| Crystal | Symmetry | Case | Theory | Remark | net magnetic moment μ [μB per atom] | expt. |
|---|---|---|---|---|---|---|
| Fe2Ba2OSe2F2 | I4/mmm, no. 139 | - | HSE06 hybrid DFT | - | 0.89 | - |
| Co2FeSi | Fm-3m | +3.6% shear strain between [001] and [110] | optPBE-vdW | - | 1.33 | unstrained Co2FeSi (L2_1, Fm-3m): saturation moment per atom = 1.5 μB (5 K, bulk, prepared at 1000 C) |
| CoNiAl2 | Fm-3m | - | SCAN | - | 0.32 | - |
| H8Ni3P2O12 | P21/c | - | TPSSh | - | 0.24 | - |
| MnB2SiO6 | R-3, no. 148 | - | PBEsol+SOC | - | 0.50 | - |
| VF4 (vanadium fluoride) | P21/c, no. 14 | spins alternating (001) planes | rev-vdW-DF2 | - | 0.00 | - |
| Mg5FeNi2O8 (magnesium iron nickel oxide) | P4/mmm, no. 123 | - | r2SCAN+rVV10 | not the ground state | 0.50 | - |
| FeSeO4 | Cmcm, no. 63 | - | r2SCAN meta-GGA | not the ground state | 0.67 | - |
| intermetallic Co2Pt3Ni2 | I4mm, no. 107 | -1.2% uniaxial strain along [110] | SOGGA | - | 0.85 | - |
| URhAl | P-62m | +2.25% uniaxial strain along [0001] | HISS | - | 0.74 | unstrained URhAl (P-62m): saturation moment per atom = 0.35 μB (single crystal, 2 K, SQUID magnetometry) |
| CoCrRhSe4 | Cm | on the lattice of CoTiRhSe4 | r2SCAN meta-GGA | - | 0.57 | - |
| intermetallic MnPd2Ni6 | C2/m, no. 12 | - | r2SCAN meta-GGA | - | 0.96 | - |